Calculated properties

(100)-oriented HfZrN surface [Pmn2_1, #31], thickness t = 8.1 Å by r2SCAN → work function Φ 3.17 eV
HfZrTiN3 [P3m1, #156], Ta(Zr) defect, site fraction 1/4 by PBEsol → substitution energy 1.60 eV
Hf2SSe2Te, 2D slab by r2SCAN → lattice parameter along the a axis 3.796 Å, b-axis lattice constant 6.561 Å, mean nearest-neighbor separation 2.638 Å, height difference Δz between the highest and lowest atoms 3.358 Å, mean Hf–neighbor distance (6 nearest neighbors) 2.693 Å
zinc-blende InP [F-43m], (110) surface, 4.2 Å film by HSE06@PBE → calculated E_gap 2.46 eV [lab value: bulk InP (zincblende, F-43m): band gap 1.42 eV (0 K)]
Cs2Se [Pnma, #62], neutral Vac(Cs) defect (4-fold site), simulation box of 24 atoms by r2SCAN → calculated largest E_g near the Fermi energy 2.445 eV, calculated ε(lowest unoccupied) − ε(highest occupied) 0.000 eV
(11-20)-oriented In3AsSb2 surface [P-3m1, #164], thickness t = 8.2 Å by PBEsol+D3(BJ) (remark: doubtful) → DOS near E_F (about ±0.2 eV) 0.389 states/eV per atom
(100)-oriented ordered Hf0.5Zr0.5O2 surface [Pmmn, #59], thickness t = 7.2 Å by HSE06@PBE → calculated minimum vertical band gap 5.529 eV
WMo3Se2Te6 [P3m1, #156] by HSE06@PBE → calculated largest E_g near the Fermi energy 0.723 eV, calculated ε(lowest unoccupied) − ε(highest occupied) 0.723 eV
(11-20)-oriented CoCuSn2 surface [P-3m1, #164], thickness t = 7.9 Å by PBEsol → E_surf 1.34 J m⁻²
Au [Fm-3m] by PBE → atomic volume 17.9 Å³ per atom [lab value: volume 16.96 Å³/atom (diffraction)]
(010)-oriented ordered Ga0.5Al0.5As surface [Cm, #8], thickness t = 4.0 Å by HSE06@PBE → E_vac − E_VBM 6.04 eV
thenardite (Na2SO4) [Fddd, #70], neutral Vac(Na) defect, simulation box of 42 atoms by PBEsol → net spin magnetic moment per cell 1 Bohr magnetons, maximum site-projected spin moment 0.060 Bohr magnetons
CsKAg4Cl4IBr [Pm, #6], neutral Li(i) defect, simulation box of 24 atoms by PBE+D3 → calculated largest E_g near the Fermi energy 1.480 eV, calculated ε(lowest unoccupied) − ε(highest occupied) 0.000 eV
Li [Fm-3m, #225], neutral B(i) defect, 36-atom host supercell, chemical potentials taken from the elemental phases by r2SCAN → ΔE_f 1.79 eV
MgO, slab model of the (001) surface, approximately 8 Å thick by LDA → calculated minimum vertical band gap 3.724 eV
(0001)-oriented beta-Ge3N4 surface, thickness t = 7.7 Å by HSE06@PBE → calculated E_gap 2.06 eV
MgScB4 [Pmmm], In substituting for Mg, 1 in 4 by PBEsol → substitution energy 1.88 eV
ScBiAl2O6 [R3] by HSEsol (remark: doubtful: it includes the strain energy of another functional's geometry) → E_mix (ref. BiAlO3 and ScAlO3, both R3c) 43.86 meV/atom
(001)-oriented TiGeSi surface [C2/c, #15], thickness t = 6.5 Å by PBEsol (remark: doubtful: it includes the strain energy of another functional's geometry) → E_surf 1.96 J m⁻²
Ge5Si9 [C2, #5] by PET-MAD-S 1.6 (machine-learned potential) → enthalpy of formation 0.00 eV atom⁻¹
GaAl5 [C2/m, #12] by PBEsol → enthalpy of formation 0.01 eV atom⁻¹
InCu3O2 [R-3m], neutral In vacancy, 24-atom cell by revPBE → DOS near E_F (about ±0.4 eV) 0.180 states/eV per atom
beta-Nb2N, B(N) defect (site 2 of 2), with 16.7% boron by LDA → DOS near E_F (about ±0.4 eV) 0.405 states/eV per atom
(11-20)-oriented LiScTe2 surface [R3m, #160], thickness t = 4.6 Å by HSE06 → calculated E_gap 2.62 eV
CoCu2, slab model of the (0001) surface, ≈13-Å-thick layer, film plane {111} in the underlying cubic frame, outermost Cu exchanged for Ag by LDA → work function Φ 5.30 eV
PdPtF6 [R-3], (11-20) surface, 7.9 Å film by PBE → E_surf 0.47 J m⁻²
(001)-oriented ordered Zr0.5Ti0.5O2 surface [C2/m, #12], thickness t = 12.9 Å by AM05 → E_vac − E_VBM 7.95 eV
D024 HfPd3 [P63/mmc], Ta substituting for Hf (site 1 of 2), 8.33% Ta by PBE → lattice parameter along the a axis 5.650 Å, c-axis length 9.297 Å, average distance from the dopant site to its 12 nearest neighbors 2.804 Å, relative change in volume per atom -0.248 %
Sr4HfZrSn2O12 [I4/m, #87] by PBEsol → density 6.471 g cm⁻³, mean nearest-neighbor separation 2.169 Å, lattice parameter along the a axis 8.062 Å, c-axis length 8.289 Å, mean Hf–neighbor distance (6 nearest neighbors) 2.058 Å, mean Zr–neighbor distance (6 nearest neighbors) 2.073 Å
(100)-oriented TiBrCl surface [P4/nmm, #129], thickness t = 4.6 Å by LDA → magnetic moment per atom 0.67 μ_B/atom
(10-10)-oriented L11 CoPt surface, thickness t = 3.9 Å by PET-OMat-S (machine-learned potential) → E_surf 1.92 J m⁻²
PbBr2 [Cmce], sheet, 3 layers by LAK → E_vac − E_VBM 7.22 eV